First-principles data

1. fcc nickel: AM05 volume 10.4 Å3/atom; vs lab value: volume = 10.94 Å³/atom (diffraction)
2. chalcopyrite CuGaS2 (I-42d), on the r2SCAN structure: HSE06 calculated bandgap energy 2.15 eV; vs lab value: band gap = 2.43 eV (chalcopyrite, direct)
3. MnNa2Ge2Se6 (I4/mcm, no. 140): RPBE unit-cell edge length a 8.232 Å, c-axis length 19.538 Å; vs lab value: a = 7.772, c = 19.077 Å (153 K, diffraction)
4. chromium tetraphosphide (C2/c, no. 15): PBEsol unit-cell edge length a 5.148 Å, lattice parameter b 10.646 Å, c-axis length 5.623 Å, β 110.13 °; vs lab value: a = 5.192, b = 10.761, c = 5.77 Å (powder X-ray diffraction, on the paper's own axes)